Simulation summary

Compound & Symmetry & Case & Theory & Volume [Å³ per atom] & measured \\
\hline
Ta5CrN6 & P-31m & - & PBE & 10.5 & - \\
VTaO5 & P2_1/m, monoclinic & uniaxial strain ε = -1% along [100] & PET-OMat-S (machine-learned potential) & 13.2 & unstrained VTaO5 (Pnma): volume 16.19 Å³/atom (diffraction) \\
ZnHgCdTe3 & P3m1, trigonal & - & PBE+D3(BJ) & 33.1 & - \\
Co3Hf3Sb4 & I-43d, cubic & - & PBE & 18.8 & - \\
rock salt SnS & Fm-3m, cubic & - & PET-OMAD-S (machine-learned potential) & 23.6 & volume 24.39 Å³/atom (diffraction) \\
Sn2CdAu & P-3m1, trigonal & +3% (10-10) biaxial strain & PBEsol & 25.1 & - \\
Ga5As4Sb & Imm2, orthorhombic & +1% (010) biaxial strain & GFN1-xTB (tight binding) & 25.3 & - \\
hexagonal diamond Si & - & uniaxial strain ε = +1.2% along [1-100] & SCC-DFTB (tight binding) & 20.5 & unstrained Si (Fd-3m): volume 20.02 Å³/atom (diffraction) \\
HfSiC2 & P3m1 & -1.5% biaxial strain in the (0001) plane & PBE & 12.9 & - \\
AlAgCd2 & F-43m, cubic & - & SCAN & 18.8 & - \\
SnPbO2 & R3m, rhombohedral & - & PBE & 19.0 & - \\
ZrAs & P6_3/mmc, hexagonal & wurtzite starting geometry & PBEsol & 24.0 & - \\
Sn3Na & Pm-3m, cubic & - & PBEsol & 25.6 & - \\
PtMo2TiS8 & P3m1, trigonal & - & PBE+D3(BJ) & 17.7 & - \\
WBa3Se6 & Fm-3m, cubic & - & r2SCAN & 33.0 & - \\
AlIn2P2As & P3m1, trigonal & - & LAK & 25.6 & - \\
VTiP2 & Imm2, orthorhombic & +2.4% (010) biaxial strain & PBE & 14.9 & - \\
SnGeSi14 & P-42m, tetragonal & +1.6% (001) biaxial strain & PET-OMat-S (machine-learned potential) & 21.8 & - \\
Cu4BN2Cl & P4/mmm, tetragonal & - & PBEsol & 11.8 & - \\
Al2YLaO6 & R32, rhombohedral & +0.5% (0001) biaxial strain & PBE & 10.9 & - \\
CuPb2Sn2 & Ccc2 & - & PET-OMAD-S (machine-learned potential) & 25.1 & - \\
ZrNiCsF7 & Cmcm, orthorhombic & - & PBE+U & 15.7 & - \\
InN & P6_3/mmc, hexagonal & - & AM05 & 13.2 & InN (P63mc): volume 15.39 Å³/atom (diffraction) \\
fluorite-type GeO2 & - & - & WC & 9.4 & GeO2 (P42/mnm): volume 9.26 Å³/atom (diffraction) \\